HISS gives the (11-20) facet of Pt2Sn3 (R-3c) (d_slab = 10.2 Å) a work function of 4.31 eV.

HSE06 gives the point defect H_O in cubic barium zirconate (1/24 substitution) a calculated widest gap near the Fermi level of 4.679 eV and a calculated gap between filled and empty levels of 0.000 eV. In the lab, undoped BaZrO3 (cubic perovskite, Pm-3m) shows a band gap of 4.8 eV (powder, UV-visible spectroscopy).

r2SCAN gives the (110) facet of RuPd5GeSi2 (Amm2) (d_slab = 3.5 Å) a surface energy of 1.56 J/m2.

HSE06 predicts that the (11-20) facet of AlB2-type gadolinium diboride (d_slab = 4.9 Å) has a density of states within about 0.2 eV of the Fermi level of 0.290 states/eV per atom, a spin polarisation near the Fermi level of 36.24 % and a largest spin moment on one atom of 7.134 μB.